{"formula": "NZn2", "sg": "No. 136", "xc": "DFT (PBEsol)", "remark": "doubtful: two programs disagree under PBEsol", "index of refraction n for 589 nm light": 2.112, "589 nm extinction coefficient": 1.223, "193 nm extinction coefficient": 1.863}
{"formula": "GaIn2Zr3", "sg": "No. 123", "case": "uniaxial strain ∥ [100]: -1.5%", "xc": "DFT (PBEsol)", "DOS within ~0.2 eV of E_F [states/eV per atom]": 0.741, "strain energy [meV per atom]": 2.185, "tension-positive uniaxial stress [GPa]": -2.041}
{"formula": "CoGdIn5", "sg": "No. 123", "xc": "PBEsol+U+SOC", "net magnetic moment μ [μB/atom]": 1.0}
{"formula": "C5Mo3VW", "sg": "No. 38", "case": "uniaxial strain ∥ [001]: -1%", "xc": "r2SCAN meta-GGA", "volume [Å³ per atom]": 10}
{"formula": "AgPbY", "sg": "No. 194", "xc": "r2SCAN+rVV10", "enthalpy of formation [eV per atom]": -0.5}
{"formula": "AgCs2F6Rh", "sg": "No. 225", "xc": "HSE06 hybrid DFT", "calculated bandgap energy [eV]": 3.7}
{"formula": "vacancy-ordered double perovskite cesium hexachlorotellurate", "xc": "r2SCAN meta-GGA", "volume [Å³ per atom]": 33, "experiment": "volume = 31.69 Å³/atom (diffraction)"}
{"formula": "HfIn2O7Si", "sg": "No. 8", "case": "uniaxial strain ∥ [001]: +0.8%", "xc": "HSE06 hybrid DFT", "volume [Å³ per atom]": 14}
{"formula": "MgPb4Se4Te", "sg": "I4mm", "xc": "HSE06 hybrid DFT", "calculated bandgap energy [eV]": 0.9}
{"formula": "Mg12Ag2AlGa", "sg": "Cmmm", "case": "-0.5% biaxial strain in the (001) plane", "xc": "mBEEF", "DOS within ~0.4 eV of E_F [states/eV per atom]": 0.366}
{"formula": "Cs2PbF2Br4", "sg": "I4/mmm", "xc": "PET-MAD-S 1.6 (machine-learned potential)", "remark": "without LO-TO splitting", "maximum zone-center phonon frequency (no LO-TO splitting) [cm-1]": 433}
{"formula": "Al3PtW2", "sg": "No. 166", "xc": "DFT (PBEsol)", "DOS within ~0.2 eV of E_F [states/eV per atom]": 0.508}
{"formula": "TiCu3Al2", "sg": "P63/mmc", "xc": "SevenNet-0 (machine-learned potential)", "elastic stiffness constant C44 [GPa]": 8.44, "ν_VRH": 0.446, "polycrystalline longitudinal sound velocity [km s⁻¹]": 4.957, "polycrystalline shear wave velocity [km s⁻¹]": 1.547, "θ_D from elastic constants [K]": 219.1}
{"formula": "AgAu2Pb", "sg": "Cmc21", "xc": "MACE-MPA-0 (machine-learned potential)", "volume [Å³ per atom]": 22}
{"formula": "InSbSeTe2", "sg": "No. 160", "case": "at 2 GPa", "xc": "r2SCAN+D3(BJ)", "lattice parameter along the a axis [angstrom]": 4.141, "lattice constant c [angstrom]": 28.80, "density ρ [g/cc]": 6.649, "average nearest-neighbour interatomic distance [angstrom]": 2.898, "shortest Te nearest-neighbour distance [angstrom]": 2.847, "longest Te–X distance (X = first-shell neighbor) [angstrom]": 2.942}
{"formula": "Cd4PbS5", "sg": "No. 44", "xc": "r2SCAN meta-GGA", "average electron effective mass [m0]": 0.69}
{"formula": "Al4As3Ga2P3", "sg": "No. 6", "case": "biaxially strained by -1.5% in the (001) plane", "xc": "r2SCAN meta-GGA", "calculated minimum direct energy gap [eV]": 1.587}
{"formula": "lead borophosphate", "sg": "No. 152", "case": "at 3 GPa", "xc": "DFT (PBEsol)", "volume [Å³ per atom]": 12, "experiment": "PbBPO5 (P3121) at ambient pressure: volume = 11.55 Å³/atom (diffraction)"}
{"formula": "AuBi4CuIn2", "sg": "No. 156", "xc": "DFT (PBEsol)", "remark": "doubtful", "DOS within ~0.2 eV of E_F [states/eV per atom]": 0.486}
{"formula": "zirconium nitride iodide", "case": "two-dimensional structure", "xc": "PBEsol+SOC", "valence band maximum below the vacuum level [eV]": 5.5}
{"formula": "Ge4SSeTe2", "sg": "R3m", "case": "R3m order with 20% unlike pairs", "xc": "r2SCAN meta-GGA", "volume [Å³ per atom]": 25}
{"formula": "Al3GaSb4", "sg": "No. 215", "xc": "DFT-LDA", "hole eff. mass (directional harmonic avg.) [m0]": 0.142}
{"formula": "WSe2", "sg": "P-6m2", "case": "at 2 GPa", "xc": "rev-vdW-DF2", "remark": "doubtful", "hole eff. mass (directional harmonic avg.) [m0]": 1.137, "experiment": "WSe2 (2H (Bernal-stacked) bilayer, P63/mmc): hole mass = 0.38 m_e (few layers, 2 layers, scanning SET compressibility)"}
{"formula": "NiOsSc2", "sg": "No. 123", "xc": "HSE06 hybrid DFT", "mean Fermi velocity ⟨v_F⟩ [10⁵ m/s]": 5.616, "Voigt–Reuss–Hill shear modulus [GPa]": 71.95, "Hill Young's modulus E_H [GPa]": 183.8, "elastic stiffness constant C11 [GPa]": 268.7, "elastic stiffness constant C12 [GPa]": 82.79, "elastic stiffness constant C13 [GPa]": 74.63}
{"formula": "C6HfMo2Si3", "sg": "No. 156", "xc": "DFT (PBEsol)", "remark": "doubtful: the average over energy may be far from the value at the Fermi level itself, and can even change the other way", "DOS within ~0.4 eV of E_F [states/eV per atom]": 0.406}
{"formula": "delafossite silver indium oxide", "case": "applied [11-20]–[0001] shear of +3.6%", "xc": "HSE06 hybrid DFT", "calculated bandgap energy [eV]": 1.6, "experiment": "unstrained AgInO2 (3-layer polytype, R-3m): band gap = 2.1 eV (powder, diffuse reflectance)"}
{"formula": "InGa7Se7S", "sg": "P3m1", "case": "at 4.5 GPa", "xc": "r2SCAN+D3(BJ)", "average electron effective mass [m0]": 0.35}
{"formula": "H4SrTi", "sg": "No. 166", "case": "at 6 GPa", "xc": "HSE06 hybrid DFT", "calculated bandgap energy [eV]": 0.0}
{"formula": "Al2MgP2", "sg": "No. 194", "xc": "DFT (PBEsol)", "Voigt–Reuss–Hill shear modulus [GPa]": 45.32, "Hill Young's modulus E_H [GPa]": 113.2, "elastic stiffness constant C11 [GPa]": 148.1, "elastic stiffness constant C12 [GPa]": 41.27, "elastic stiffness constant C13 [GPa]": 37.47, "elastic stiffness constant C33 [GPa]": 146.7}
{"formula": "Se8SnTi2V", "sg": "No. 156", "xc": "r2SCAN+rVV10", "net magnetic moment μ [μB/atom]": 0.1}
{"formula": "CuFSeSr", "sg": "No. 129", "xc": "r2SCAN+D3(BJ)", "volume [Å³ per atom]": 18, "experiment": "volume = 18.25 Å³/atom (diffraction)"}
{"formula": "Cd3Mg2S6Zn", "sg": "No. 10", "xc": "PET-OMAD-S (machine-learned potential)", "enthalpy of formation [eV per atom]": -0.8}